{"compound": "Al2In3N2P3", "space_group": "R3m, no. 160", "method": "r2SCAN+D4", "cell volume per atom [Å3/atom]": 19.1}
{"compound": "AlB2P3", "space_group": "P3m1, no. 156", "system": "uniaxial strain ∥ [0001]: -0.75%", "method": "PBEsol+D3(BJ)", "cell volume per atom [Å3/atom]": 14.1}
{"compound": "ordered Ba2As0.5P0.5", "space_group": "P4/mmm, no. 123", "method": "DFT (PBEsol)", "cell volume per atom [Å3/atom]": 37.0}
{"compound": "L12 Ir3Nb", "system": "uniaxial strain ∥ [111]: +3%", "method": "WC", "cell volume per atom [Å3/atom]": 15.0, "measured": "unstrained Ir3Nb (Pm-3m): volume = 14.72 Å³/atom (diffraction)"}
{"compound": "dimagnesium silicate", "space_group": "P-3m1, no. 164", "method": "r2SCAN+D3(BJ)", "cell volume per atom [Å3/atom]": 10.3, "measured": "Mg2SiO4 (Pnma): volume = 10.37 Å³/atom (298 K, diffraction)"}
{"compound": "OsSc2Ca3", "space_group": "P4/mmm, no. 123", "method": "SevenNet-0 (machine-learned potential)", "cell volume per atom [Å3/atom]": 29.2}
{"compound": "Sn3ZnO4", "space_group": "Amm2", "system": "-1% biaxial strain in the (001) plane", "method": "MACE-MPA-0+D3(BJ) (machine-learned potential)", "cell volume per atom [Å3/atom]": 17.8}
{"compound": "HfSc2Mg", "space_group": "Cmmm, no. 65", "method": "PET-MAD-S 1.6 (machine-learned potential)", "cell volume per atom [Å3/atom]": 23.7}
{"compound": "ordered Hf0.5Ti0.5Ge0.5Si1.5", "space_group": "C2, no. 5", "method": "PET-MAD-S 1.6 (machine-learned potential)", "cell volume per atom [Å3/atom]": 15.5}
{"compound": "Sc2PBi", "space_group": "P6_3/mmc, no. 194", "system": "0.5 GPa", "method": "vdW-DF3-opt1", "cell volume per atom [Å3/atom]": 21.7}
{"compound": "La6Sb3Se2S", "space_group": "C2/m, no. 12", "method": "r2SCAN+D3(BJ)", "cell volume per atom [Å3/atom]": 31.1}
{"compound": "Pd3NbMg2", "space_group": "P4/mmm, no. 123", "system": "(100) biaxial strain, ε = +2%", "method": "r2SCAN meta-GGA", "cell volume per atom [Å3/atom]": 16.2}
{"compound": "ordered Cd0.6Zn0.4S0.6Se0.4", "space_group": "R3m, no. 160", "method": "PBEsol+U", "cell volume per atom [Å3/atom]": 23.5}
{"compound": "Ga6Sb3Se2S", "space_group": "C2/m", "method": "r2SCAN meta-GGA", "cell volume per atom [Å3/atom]": 21.7}
{"compound": "Cd2Ge2BiAs3", "space_group": "C2, no. 5", "method": "PET-MAD-S 1.6 (machine-learned potential)", "cell volume per atom [Å3/atom]": 27.3}
{"compound": "h-boron nitride", "system": "uniaxial strain ∥ [11-20]: +1%", "method": "rev-vdW-DF2", "cell volume per atom [Å3/atom]": 8.9, "measured": "unstrained BN (P63/mmc): volume = 9.04 Å³/atom (diffraction)"}